Computed values

Calculations on BaInAlGe₂ (P3m1, #156) with WC yield a volume per atom of 26 Å3/atom.
Calculations on Ta2Ru3Al (Cmmm) with HSE06 yield a volume per atom of 15 Å3/atom.
With PET-OMat-S (machine-learned potential), we obtain for Ca₂V₂O₇ (P1̄, #2) a volume per atom of 14 Å3/atom.
Calculations on TiO2-II (Pbcn) (-1.5% biaxial strain in the (001) plane) with Buckingham (force field) yield a volume per atom of 10 Å3/atom. As measured, unstrained TiO2 (P42/mnm) has a volume of 10.41 Å³/atom (diffraction).
Calculations on GaAlP2 (I-42d) with PET-OMat-S (machine-learned potential) yield a volume per atom of 21 Å3/atom.
Calculations on L12 ScIr₃ with SCAN+rVV10 yield a volume per atom of 14 Å3/atom.
Calculations on RbCaH2F (P4/mmm) (+0.8% uniaxial strain along [100]) with PET-MAD-S 1.6+D3(BJ) (machine-learned potential) yield a volume per atom of 18 Å3/atom.
With Stillinger-Weber (force field), we obtain for CdHgSTe (R3m, #160) ((101̄0) in-plane biaxial strain of -3.6%) a volume per atom of 28 Å3/atom.
With PET-OMat-S (machine-learned potential), we obtain for Ga4N2PAs (P3m1) a volume per atom of 17 Å3/atom.
With LDA, we obtain for Ga₂Al₄Sb₃As₃ (Pmm2, #25) a volume per atom of 25 Å3/atom.
With HSE06, we obtain for Fe6Al3VSi2 (Cmmm) a volume per atom of 11 Å3/atom.
Calculations on face-centered tetragonal In with BLYP (remark: doubtful) yield a volume per atom of 32 Å3/atom. Experimentally, In (I4/mmm) has a volume of 25.49 Å³/atom (diffraction).
Calculations on Ta₄CoSi (I422, #97) (uniaxially strained by -1.6% along [110]) with r2SCAN yield a volume per atom of 16 Å3/atom.
Calculations on Ag₂CdSe₄ (I4₁/a, #88) with LDA (remark: doubtful: the cell's symmetry or starting geometry may have kept it from a lower structure) yield a volume per atom of 22 Å3/atom.
Calculations on Pt₅NiSi₃ (Amm2, #38) with PET-OMat-S (machine-learned potential) yield a volume per atom of 14 Å3/atom.
With r2SCAN, we obtain for MgZn₂STe₂ (Imm2, #44) a volume per atom of 27 Å3/atom.